Calculated properties

Task: estimate the HSE06@PBE result for ordered In₀.₅Al₀.₅P (#115) (on the lattice of GaAlP2).
Answer: calculated minimum direct energy gap 1.954 eV
In the lab, In0.5Al0.5P (alloy, F-43m) shows a smallest direct gap of 2.61 eV (film, 6e+17 carriers per cm³, p-type cladding layer in laser structure, photoreflectance).

Q: What does LDA give for the titanium cadmium carbide Ti₃CdC (#221)?
A: The incompressibility is 171 GPa.

Q: What does r²SCAN give for fluorite cadmium fluoride (at 12 GPa)?
A: The directional harmonic mean hole mass ⟨1/m_h*⟩⁻¹ is 2.869 m0.

Task: estimate the PBE result for rutile GeO2 (P42/mnm).
Answer: volume 10 Å^3/atom
Experimentally, it has a volume of 9.26 Å³/atom (diffraction).

Task: estimate the PET-OMAD-S (machine-learned potential) result for HfTaN2 (P-6m2).
Answer: ΔH_f -1.6 eV/atom

Q: What does PET-OMAD-S (machine-learned potential) give for AgAl₃ intermetallic (#221)?
A: The Hill shear modulus is 33.16 GPa, the E_Hill is 88.70 GPa, the elastic constant C11 is 127.9 GPa, the elastic constant C12 is 72.45 GPa, the elastic constant C44 is 37.38 GPa and the Poisson's ratio (Voigt–Reuss–Hill average) is 0.337.

Q: What does PBEsol give for lithium niobite (LiNbO₂) (-0.75% biaxial strain in the (0001) plane)?
A: The lattice strain perpendicular to the (0001) planes is 0.275 %.

Q: What does PBEsol give for the hafnium zirconium tantalum nitride Hf₂ZrTaN₄ (#119)?
A: The lowest zone-centre optic mode frequency (negative when imaginary) is 110.6 1/cm, the ρ_ph(300 K) in the ab plane is 22.47 uOhm cm, the phonon resistivity ρ_ph parallel to c at T = 300 K is 24.18 uOhm cm, the electron-phonon coupling constant λ is 1.316 and the electron mean free path at 300 K is 3.045 nm.